Computed values

Within r2SCAN+rVV10, SiGe (space group I4̄m2) (remark: doubtful: it includes the strain energy of another functional's geometry) is found to have a heat of formation of 0.02 eV per atom.
Sr₂AgAuP₂ (space group P6̄m2) was studied in PET-OMat-S (machine-learned potential), where its heat of formation equals -0.84 eV per atom.
AlFe₃O₆ (space group R3) was studied in r2SCAN+rVV10 (remark: doubtful: it includes the strain energy of another functional's geometry), where its heat of formation equals -2.13 eV per atom.
Hf₃TiAlSi₃ (space group Pm) was studied in PBEsol, where its heat of formation equals -0.75 eV per atom.
AuCu2 (space group I4/mmm) was studied in MACE-MPA-0 (machine-learned potential), where its heat of formation equals -0.02 eV per atom.
Within PBE, LaYO3 (space group P21/m) (remark: doubtful: it includes the strain energy of another functional's geometry) is found to have a heat of formation of -3.44 eV per atom.
Zn₆SeTe₅ (space group P3̄m1) was studied in PBE, where its heat of formation equals -0.19 eV per atom.
NiGeAs (space group F4̄3m) was studied in SevenNet-0 (machine-learned potential), where its heat of formation equals -0.21 eV per atom.
Within PET-OMat-S (machine-learned potential), Ag₃Cu₂In (space group P6̄m2) is found to have a heat of formation of 0.13 eV per atom.
LuTaO4 (space group Pmn21) was studied in r2SCAN, where its heat of formation equals -3.34 eV per atom.
platinum dialuminide (space group P3̄m1) was studied in PET-OMat-S (machine-learned potential), where its heat of formation equals -0.56 eV per atom. As measured, PtAl2 (Fm-3m) has a formation enthalpy of -252 kJ/mol (quoted from the de Boer and Pretorius compilations).
Within LDA, Ce₂GaSb₄As (space group I4mm) (remark: doubtful: it includes the strain energy of another functional's geometry) is found to have a heat of formation of -0.56 eV per atom.
Ni₃Au₂Ag₃Sn₄ (space group P2/m) was studied in SevenNet-0 (machine-learned potential), where its heat of formation equals -0.07 eV per atom.
Cu₂InAlSe₄ (space group I4̄) was studied in PBEsol, where its heat of formation equals -0.50 eV per atom.
zirconium dioxide (space group P4₂/nmc) was studied in MS2, where its heat of formation equals -3.55 eV per atom. Experimentally, ZrO2 (monoclinic, P21/c) has a formation enthalpy of -259 kcal/mol, or -3.74 eV/atom (298 K).
HfTi₃Si₄ (space group Pm) (Pm order with 30% unlike pairs) was studied in PET-OMat-S (machine-learned potential), where its heat of formation equals -0.77 eV per atom.
Within PET-OMat-S (machine-learned potential), PbGeSi₁₀ (space group Cm) is found to have a heat of formation of 0.13 eV per atom.
TiZr₂Se₆ (space group Immm) was studied in PBE, where its heat of formation equals -0.92 eV per atom.
Within PBE+U, V8Mn2O15F5 (space group Amm2) is found to have a heat of formation of -2.57 eV per atom.
PTaC₂ (space group P3m1) was studied in PBE, where its heat of formation equals 0.42 eV per atom.
AgCuAl₂ (space group P6̄m2) was studied in PBE, where its heat of formation equals -0.08 eV per atom.
Rb₂Cs₂PCl (space group R3̄m) was studied in PBEsol (remark: doubtful: it includes the strain energy of another functional's geometry), where its heat of formation equals -0.75 eV per atom.
Within PBEsol, CsVBr₃ (space group P6₃/mmc) is found to have a heat of formation of -1.38 eV per atom.
Ca2ZrMnBi4 (space group P-4m2) was studied in PBE (remark: doubtful: it includes the strain energy of another functional's geometry), where its heat of formation equals -0.37 eV per atom.
Within LDA, PbTi2SnS6 (space group P4/mmm) (remark: doubtful: it includes the strain energy of another functional's geometry) is found to have a heat of formation of -0.86 eV per atom.
K₅SrCaP₃ (space group I4̄m2) was studied in SCAN (remark: doubtful: it includes the strain energy of another functional's geometry), where its heat of formation equals -0.65 eV per atom.
K₂NiTe₂O₆ (space group R3̄m) was studied in PBE+U, where its heat of formation equals -1.64 eV per atom.
Within PET-OMat-S (machine-learned potential), Au₂ZnSnS₄ (space group I4̄2m) is found to have a heat of formation of -0.24 eV per atom.
Within PBEsol, Mg₃ZnO₄ (space group C2/m) is found to have a heat of formation of -2.47 eV per atom.
Within PET-OMAD-S (machine-learned potential), PbSi₆C₅Ge₂ (space group R3m) is found to have a heat of formation of 0.37 eV per atom.
Within MACE-MPA-0 (machine-learned potential), Cu₂CeYSe₄ (space group C2/m) is found to have a heat of formation of -1.15 eV per atom.
Ge4SeTe3 (space group C2/m) was studied in SCAN (remark: doubtful: it includes the strain energy of another functional's geometry), where its heat of formation equals -0.06 eV per atom.